Calculated properties

Ta3CrVC5 (space group R3m) | DFT-PBE (remark: doubtful) | magnetization M: 0.18 Bohr magnetons per atom
CoCuAl (space group F-43m) | PW91 | N(E) within ~0.2 eV of E_F: 1.100 states/eV per atom | avg. Fermi velocity v_F: 2.495 10⁵ m/s | spin polarization P close to the Fermi level: -49.76 % | maximum spin magnetic moment on a single atom: 0.881 Bohr magnetons
CsPb2I5 (space group I4/mcm) | HSE06@PBE | computed smallest direct gap: 2.763 eV
BST50 (space group Amm2), in the unit cell of BaSrHf2O6 | DFT-PBEsol | hole eff. mass (directional harmonic avg.): 1.388 m₀
BaCaTi2O6 (space group P4/mmm), +1.5% biaxial strain in the (001) plane | rigid-ion Morse (force field) | volume: 12.3 Å^3/atom
NiCrO4 (space group Pnma) | PBEsol+U | maximum spin magnetic moment on a single atom: 1.705 Bohr magnetons
ZrWO4 (space group Pc) | PET-OMat-S (machine-learned potential) | shear modulus (VRH average): 94.41 GPa | Young's modulus (Voigt–Reuss–Hill average): 246.9 GPa | ν (Hill average): 0.308 | longitudinal acoustic velocity (polycrystalline average): 6.548 km s⁻¹ | transverse acoustic velocity v_T in polycrystalline form: 3.451 km s⁻¹ | Debye temperature derived from elastic moduli: 504.0 K
PtBi2 (space group P31m), -1.5% biaxial strain in the (0001) plane | PET-OMat-S (machine-learned potential) | volume: 27.1 Å^3/atom [expt.: unstrained PtBi2 (Pa-3): volume 25.09 Å³/atom (diffraction)]
Ag3Cu3AlSn (space group Pm), +3.6% biaxial strain parallel to (001) | DFT-PBE | volume: 16.6 Å^3/atom
W3Mo2 (space group Fmmm), -1% biaxial strain in the (001) plane | PET-OMat-S (machine-learned potential) | total energy per atom referenced to zero strain: 4.760 meV per atom | mean in-plane normal stress in the tension-positive convention: -4.902 GPa
CsKClI (space group R3m), shear strain of +1.12% between the [1-100] and [0001] directions | HSE06@PBE | computed smallest direct gap: 4.707 eV
famatinite-type Cu3AsSe4 | PET-MAD-S 1.6 (machine-learned potential) | volume: 21.4 Å^3/atom
NiAs-type titanium arsenide, (0001)-plane biaxial strain: +1.6%, cell clamped out of plane | DFT-r2SCAN | wavenumber of the lowest-lying optical phonon at the Brillouin zone centre (negative if imaginary): 183.3 cm⁻¹
trigonal Se (space group P3221), -1.6% biaxial strain in the (10-10) plane | PBE+D3(BJ) | wavenumber of the lowest-lying optical phonon at the Brillouin zone centre (negative if imaginary): 131.1 cm⁻¹
pyrite-type ruthenium disulfide (space group Pa-3) | DFT (LDA) | shear modulus (VRH average): 137.5 GPa | Young's modulus (Voigt–Reuss–Hill average): 336.9 GPa | C11: 464.2 GPa | C12: 74.48 GPa | C44: 108.5 GPa
ordered Ge0.5Sn0.5O2 (space group Cmmm), under uniaxial strain of -1.5% in the [010] direction | rigid-ion Morse (force field) | wavenumber of the lowest-lying optical phonon at the Brillouin zone centre (negative if imaginary): 174.8 cm⁻¹
TiCrO2Br2 (space group Pmm2) | rVV10 | volume: 18.4 Å^3/atom
ordered Ga0.5Al0.5Sb (space group R3m), under uniaxial strain of -4.5% in the [11-20] direction | DFT-PBE (remark: doubtful: the gap is so narrow that the bands may be inverted) | electron effective mass: 0.04 m₀
Cu2AsCl (space group P3m1) | PBE+D3(BJ) | volume: 18.2 Å^3/atom
Mn2AgAl (space group P4/mmm), FM | DFT-PBEsol | magnetization M: 1.50 Bohr magnetons per atom
BaSr7Zn4S12 (space group Pm) | PET-OMat-S (machine-learned potential) | ΔH_f: -1.67 eV/atom
SnGePb3 (space group Cm) | DFT-PBEsol | ΔH_f: 0.23 eV/atom
hexagonal boron nitride, under uniaxial strain of +2% in the [0001] direction | optB88-vdW | total energy per atom referenced to zero strain: 0.581 meV per atom | uniaxial stress σ (positive in tension): 0.898 GPa
TaNb3P4 (space group P1), P1 order with 38% unlike pairs | DFT-PBE | ΔE vs. Cm order: 0.057 meV per atom